Task: estimate the r2SCAN meta-GGA result for tetragonal BiO6Pb2V (P4/mmm) (remark: not the ground state; doubtful: it includes the strain energy of another functional's geometry).
Answer: enthalpy of formation -1.50 eV/atom

Q: What does DFT (PBE) give for orthorhombic Bi4HgNiRb6 (Pmmn)?
A: The enthalpy of formation is -0.23 eV/atom.

Q: What does MACE-MPA-0+D3(BJ) (machine-learned potential) give for trigonal SSe3Zr2 (P3m1)?
A: The enthalpy of formation is -1.43 eV/atom.

Task: estimate the PW91 result for monoclinic CdGe4Ni3Se8 (Pm) (remark: doubtful: it includes the strain energy of another functional's geometry).
Answer: enthalpy of formation -0.08 eV/atom

Task: estimate the r2SCAN meta-GGA result for Mn4Zn3Pd (Im-3m) (remark: doubtful: it includes the strain energy of another functional's geometry).
Answer: enthalpy of formation -0.10 eV/atom

Q: What does DFT (PBE) give for tetragonal B2CoMn (I-4m2)?
A: The enthalpy of formation is -0.43 eV/atom.

Task: estimate the DFT (PBEsol) result for rhombohedral Lu2O6ScY (R32).
Answer: enthalpy of formation -3.53 eV/atom

Q: What does DFT (PBEsol) give for Al5PAs4 (R3m)?
A: The enthalpy of formation is -0.46 eV/atom.

Task: estimate the SCAN result for Hf2TiRuN4 (Pmmm).
Answer: enthalpy of formation -1.38 eV/atom

Task: estimate the revPBE result for InGa2As3 (P63mc) (remark: doubtful: it includes the strain energy of another functional's geometry).
Answer: enthalpy of formation -0.27 eV/atom

Task: estimate the PET-OMAD-S (machine-learned potential) result for tetragonal CdPbS2 (I4/mcm).
Answer: enthalpy of formation -0.47 eV/atom

Task: estimate the DFT (PBEsol) result for trigonal Al2As2InP (P3m1).
Answer: enthalpy of formation -0.35 eV/atom

Task: estimate the DFT (PBE) result for TiCu (R-3m) (remark: doubtful: it includes the strain energy of another functional's geometry).
Answer: enthalpy of formation 0.12 eV/atom
Experiment gives TiCu (P4/nmm) a formation enthalpy of -19.2 kJ/mol, or -0.0995 eV/atom (powder, high-temperature calorimetry).

Task: estimate the PET-OMAD-S (machine-learned potential) result for orthorhombic NbSi4VZr2 (Pmmm).
Answer: enthalpy of formation -0.45 eV/atom

Q: What does r2SCAN meta-GGA give for Ta3Al5 (Pmmm) (remark: doubtful: it includes the strain energy of another functional's geometry)?
A: The enthalpy of formation is -0.27 eV/atom.

Q: What does PBE+U give for LiNiVF6 (P42nm)?
A: The enthalpy of formation is -2.95 eV/atom.